First-principles data

Rb4Cu2HgO4 (Pmna) by r2SCAN+U -> calculated smallest direct band-gap energy E_g,dir 1.92 eV, calculated band gap in the presence of spin-orbit coupling 1.93 eV
lithium vanadium disulfide (P31m, trigonal) by Boltzmann equation in r2SCAN -> mean fractional phonon linewidth ⟨Γ/ω⟩ at T = 300 K from r²SCAN 2.6 %
Sc6Al2N (Fm-3m, cubic) by r2SCAN -> heat of formation -0.75 eV atom⁻¹
Mn3Co2Ni (P-3m1, trigonal) by r2SCAN -> shear modulus of elasticity 102 GPa, Young's modulus E 260 GPa
DyCu2Ge2 (I4/mmm, tetragonal) by r2SCAN -> electrical resistivity at 300 K 13.7 μΩ cm
PbVO3 (P4mm, tetragonal) by HSE06, on the structure from r2SCAN+U, of the electrons alone, at long wavelengths -> n_HSE06 2.270, birefringence at the HSE06 level 0.029
CdSb2Se2S2 (R-3m), gap: HSE06, wavelength: 365, period: 100, width: 30, height: 150 by r2SCAN+rVV10 with the gap of HSE06, with independent particles -> film refractive index at 365 nm 4.06, Im(ñ) of the film at 365 nm 2.86
Zn3Te2Se (Cc) by AMSET without the carriers' screening of phonons (r2SCAN's bands fitted to HSE06's, with spin-orbit coupling) -> AMSET-predicted Seebeck coefficient α at 900 K for 10¹⁹ cm⁻³ electron doping -189 μV/K, polar optical phonon scattering rate of electrons in the pure crystal at 900 K 77.1 per ps, polar optical phonon (POP) fraction of intrinsic electron scattering at 900 K 93 %
NF3 (I-43d) by r2SCAN+rVV10 -> V/N 14.1 Å³ per atom
Cd3In2Si2P4S4 (P-4) by HISS -> calculated E_g (HISS) 3.01 eV, calculated HISS minimum direct gap minus fundamental gap 0.00 eV
Cs2Ba3O (Pmmn), (031) surface by r2SCAN -> surface formation energy 0.15 J/m^2
Sm3O4F (R-3m, rhombohedral) by r2SCAN (remark: 4f moments left out) -> net magnetic moment μ 0.00 Bohr magnetons per atom
CsGa3Sb4(010) (C222, orthorhombic) by r2SCAN+rVV10 -> surface formation energy 0.27 J/m^2
Cu2TiTe4 (I-42m, tetragonal) by r2SCAN+rVV10 -> density 5.79 g/cm^3, crystal binding energy relative to isolated atoms 3.56 eV atom⁻¹, DOS at E_F 0.378 per eV per atom
ScHf2N3(10-12) (P6_3mc, hexagonal) by r2SCAN -> surface formation energy 2.25 J/m^2
HfTa2N(110) (Immm, orthorhombic) by r2SCAN+rVV10 -> E_vac − E_F 4.60 eV
Be4MoO7 (F-43m, cubic) by r2SCAN -> shear modulus of elasticity 115 GPa, Young's modulus E 291 GPa
MgInGaSnN4(100) (Pc, monoclinic) by r2SCAN -> surface formation energy 1.73 J/m^2
MgZn2N2 (P-3m1, trigonal), wavelength: 470, thickness: 500, diameter: 20, bias: 1.2, gap: HSE06, bands: semilocal by a photodiode's simulation (drift-diffusion, with HSE06's gap and AMSET on r2SCAN's bands) -> photodiode 3 dB bandwidth 16.13 GHz, quantum efficiency at a wavelength of 470 nm 99 %, bandwidth-efficiency product 16.00 GHz, J_sat 9254.9 A/cm²
B19 WIr by r2SCAN, with independent particles -> Im(ñ) of the film at 193 nm 2.90, film refractive index at 193 nm 1.58, thickness for OD 3 at 193 nm 37 nm
monazite-type CaSO4 (P21/c) by r2SCAN+rVV10 -> V/N 13.2 Å³ per atom; vs expt.: CaSO4 (Cmcm): volume 12.73 Å³/atom (diffraction)
TaV3O10 (P4/n, tetragonal) by r2SCAN+rVV10 -> bulk modulus B 50 GPa
Cd4SiAs4 (I41/amd) by r2SCAN+rVV10 -> heat of formation -0.03 eV atom⁻¹
ScPdZn (Cmcm, orthorhombic) by r2SCAN -> electrical resistivity at 300 K 17.5 μΩ cm